Calculated properties

At the GGA-PBE level, CdHg3STe3 (Pmm2) shows a theoretical band gap of 0.00 eV.
At the HSE06@PBE level, Ga8P3As5 (P2) (under uniaxial strain of -2.25% in the [100] direction, other dimensions fixed) shows a theoretical band gap of 1.78 eV.
At the HSE06 hybrid DFT level, cubic cesium manganese fluoride (Pm-3m) shows a theoretical band gap of 6.17 eV.
At the HSE06 hybrid DFT level, lacunar spinel Mo4AlS8 (F-43m) (at 4.5 gigapascals) shows a theoretical band gap of 0.00 eV.
According to HSE03, Pb3V2O7 (I4/mmm) has a theoretical band gap of 0.00 eV.
According to HSE06@PBE, GaAlN2 (P3m1) has a theoretical band gap of 3.99 eV.
At the LAK level, CaIn (Pm-3m) (-2% strain applied along the [111] axis) shows a theoretical band gap of 0.00 eV.
According to r2SCAN meta-GGA, TiWTe8 (P422) has a theoretical band gap of 0.00 eV.
According to GGA-PBEsol, HfVSiGe (Pmm2) (+1.2% biaxial strain in the (001) plane) has a theoretical band gap of 0.00 eV.
At the GGA-PBEsol level, TiMoN (I-4m2) shows a theoretical band gap of 0.00 eV.
At the HSEsol level, rock-salt sodium fluoride (at 8 gigapascals) shows a theoretical band gap of 9.28 eV. As measured, NaF (Fm-3m) at ambient pressure has a band gap of 11.5 eV (approximate).
According to GGA-PBEsol, scandium niobate (P-4m2) (at 5 gigapascals) has a theoretical band gap of 1.81 eV. Measurements on ScNbO4 (monoclinic wolframite-type, P2/c) at ambient pressure find a band gap of 4.8 eV (powder, UV-vis diffuse reflectance).